DFT results

According to HISS, Mg4PdZn2 in R-3m, #166 has a calculated band gap of 0.00 eV.
At the PBEsol level, Cd7S5SeTe in R3m (at 3 GPa) shows a calculated band gap of 0.00 eV.
According to HISS, neptunyl fluoride (NpO2F2) in R-3m, #166 (+2% uniaxial strain along [11-20]) has a calculated band gap of 5.40 eV.
According to PBEsol+DMFT, CuNi3 in I4/mmm, #139 has a calculated band gap of 0.00 eV.
At the HSE06 level, N2OTaY in P4mm, #99 (at 5 GPa) shows a calculated band gap of 1.88 eV. When N2OTaY (alloy, Pnma) at ambient pressure is measured, the band gap is 2.1 eV (diffuse reflectance).
According to LDA, F6Rb3Sb in R3, #146 has a calculated band gap of 4.25 eV.
According to OFR2, double perovskite IrLa2O6Zn (at 7.5 GPa) has a calculated band gap of 0.00 eV.
According to r2SCAN+rVV10, Ti4S6SeTe in P3m1 has a calculated band gap of 0.00 eV.
At the HSE06 level, Al3BNP3 in Cm, #8 (+2% biaxial strain in the (010) plane, other dimensions held) shows a calculated band gap of 0.75 eV.
At the r2SCAN level, NaMoIn2F6 in I4/mmm shows a calculated band gap of 1.63 eV.
At the HSE06 level, AlN2OTa in P4mm, #99 (at 10 GPa) shows a calculated band gap of 2.20 eV.
At the HSE06 level, As2CuMnY in I-4m2, #119 (remark: not the ground state) shows a calculated band gap of 0.00 eV.
At the GW (G0W0@PBE) level, AlBaGeH in P3m1, #156 (remark: doubtful: the step to a band edge, which was taken from another method's bands, may not hold here) shows a calculated band gap of 1.13 eV.
At the evGW0@PBEsol level, Ba3SSe2 in P-3m1, #164 (+2% biaxial strain in the (11-20) plane) shows a calculated band gap of 3.48 eV.
According to LDA, BCaCo3Cu in P6/mmm, #191 has a calculated band gap of 0.00 eV.
According to M08-SO, Hf2Se10Sn3 in P-3m1, #164 has a calculated band gap of 2.96 eV.
At the rVV10 level, Ga5HfMn2 in I4/mmm, #139 (no spin) shows a calculated band gap of 0.00 eV.
According to rVV10, NbS6Te2W3 in Imm2, #44 (on the lattice of W3VS6Te2) has a calculated band gap of 0.00 eV.
According to r2SCAN, BiSc4Se3 in Pmmm, #47 (+2.4% uniaxial strain along [010]) has a calculated band gap of 0.00 eV.
At the vdW-DF-cx level, C2GaMo4P in P-6m2, #187 shows a calculated band gap of 0.00 eV.
At the revTPSS level, AlAu2Mg in Fm-3m, #225 shows a calculated band gap of 0.00 eV.
At the rev-vdW-DF2 level, 2H-niobium disulfide (+2% uniaxial strain along [11-20], other dimensions held) shows a calculated band gap of 0.00 eV. Measurements on unstrained NbS2 (P63/mmc) find a band gap of 0 eV (a metal, no gap).
At the HISS level, CuIr in I41/amd, #141 shows a calculated band gap of 0.00 eV.
According to HSE06, Pb5SnS6 in P2/m (at 4.5 GPa) has a calculated band gap of 0.16 eV.